According to r²SCAN, LuAgSSe (R-3m) (-1.5% equibiaxial strain in (11-20)) has a lowest zone-center optical phonon frequency (negative if imaginary) of 46.91 1/cm, a ⟨ε∞⟩ of 7.603 and a long-wavelength index of refraction (isotropic average) of 2.757.
Experiment gives unstrained V3Ge (Pm-3n) a band gap of 0 eV (a metal, no gap). At the HSEsol level, A15 V3Ge (Pm-3n) (sheared by +3.6% between the [001] and [110] axes) shows a calculated E_gap of 0.0 eV.
At the r²SCAN level, CaYC4 (Cmmm) (+1% uniaxial strain along [001]) shows a distance from Y to its farthest first-shell neighbor of 2.741 angstrom and an average Poisson strain of -0.118 %.
According to HSE, TiRuIrAl (F-43m) has a heat of formation of -1.3 eV per atom.
At the mBJ level, Mg6ZnO7 (I4/mmm) shows an electron band mass of 0.53 m_0.
According to GGA-PBEsol, ScPt2Cd (I-4m2) has a C13 of 124.4 GPa, a C33 of 224.6 GPa, a C44 of 70.69 GPa, a direction-averaged Drude plasma frequency of 4.540 eV, a free-carrier plasma energy in the ab plane of 4.665 eV and an intraband plasma energy for polarisation parallel to the c axis of 4.280 eV.
When unstrained TiCo2Al (Fm-3m) is measured, the ordered moment is 0.35 μB (for Co). At the GGA-PBEsol level, Heusler TiCo2Al (+3.6% equibiaxial strain in (001)) shows a density of states N(E) averaged over approximately EF ± 0.2 eV of 0.603 states/eV per atom, an average Fermi velocity of 2.550 10⁵ m/s, a spin polarization around the Fermi energy of 26.94 %, a maximum local spin moment of 0.524 Bohr magnetons, a strain energy Es of 27.88 meV per atom and a ⟨σ∥⟩ (tension positive) of 9.930 GPa.
According to HSE, Cd7Se6Te (R3m) has an average volume per atom of 30 Å3/atom.
At the GGA-PBEsol level, LiSrBi (P6_3/mmc) shows a transverse acoustic velocity vT in polycrystalline form of 2.122 km s⁻¹ and a θD from the mean sound velocity of 227.6 K.
At the HSE level, Zr3S4Te2 (P-3m1) (-0.5% biaxial strain in the (0001) plane) shows a calculated E_gap of 0.0 eV.
According to r²SCAN, Ag2O3 (Fdd2) (remark: without LO-TO splitting) has an ω_max(Γ) of 578 1/cm.
At the PET-OMat-S (machine-learned potential) level, ordered LiSn0.5Ge0.5Te2 (Fmm2) shows a lowest zone-center optical phonon frequency (negative if imaginary) of 53.61 1/cm.
At the LDA level, Ni2Au (I4/mmm) shows an average volume per atom of 12 Å3/atom.
According to r²SCAN, Sr3Al2As3P (C2) has an εs of 15.
At the r²SCAN level, CaLaS2 (R-3m) shows an average volume per atom of 24 Å3/atom.
At the HLE16 level, AgHfNbO5 (C2/c) shows a calculated smallest valence-to-conduction band gap at the same k-point of 3.131 eV.
According to r²SCAN, Al3P2As (Imm2) has an isotropic aggregate VP of 7.332 km s⁻¹, a transverse acoustic velocity vT in polycrystalline form of 4.192 km s⁻¹ and a θD from the mean sound velocity of 500.8 K.
According to r2SCAN+D3(BJ), AgZnScSe3 (Cm) has an average volume per atom of 26 Å3/atom.
At the GGA-PBEsol level, Li2AgBiI6 (R3) shows a θD from the mean sound velocity of 121.5 K.
At the r2SCAN+D3(BJ)-ATM level, BaLu2Se4 (Fd-3m) (remark: without LO-TO splitting) shows an ω_max(Γ) of 202 1/cm.
According to SCAN, HfAuIn (F-43m) has an average volume per atom of 22 Å3/atom.
According to HSE, MgGa4As4Se (R3m) has an average volume per atom of 24 Å3/atom.
At the LDA level, BaSbH (R3m) shows a heat of formation of -0.7 eV per atom.
At the PET-MAD-S 1.6 (machine-learned potential) level, ordered Ba0.5Sr0.5LaPt4 (Immm) (remark: without LO-TO splitting) shows an ω_max(Γ) of 178 1/cm.
At the SG4 level, Mg9InSn2 (P4/mmm) shows a heat of formation of -0.2 eV per atom.
According to r²SCAN, HfAuCuIn (F-43m) (keeping the HfPdCuIn lattice) has a room-temperature resistivity of 19 μΩ-cm.
At the GW (G₀W₀@HSE06) level, NaCuF2 (R-3m) shows a calculated E_gap of 5.1 eV.
According to PET-MAD-S 1.6 (machine-learned potential), YTlSSe (P-6m2) (-2.4% uniaxial strain along [0001]) has a strain energy Es of 3.002 meV per atom and a σ_uniaxial (tensile > 0) of -1.439 GPa.
At the PET-OMat-S (machine-learned potential) level, LiZrCu4 (F-43m) shows an average volume per atom of 14 Å3/atom.
According to BEEF-vdW, LaMnAs (P4/nmm) has a magnetic moment per atom of 0.4 Bohr magnetons per atom.
According to TPSS, Ca2PdIn (P4/mmm) has a density of states N(E) averaged over approximately EF ± 0.2 eV of 0.480 states/eV per atom and an average Fermi velocity of 6.641 10⁵ m/s.
According to GGA-PBEsol, Fr2NaGaF6 (Fm-3m) has a calculated E_gap of 5.6 eV.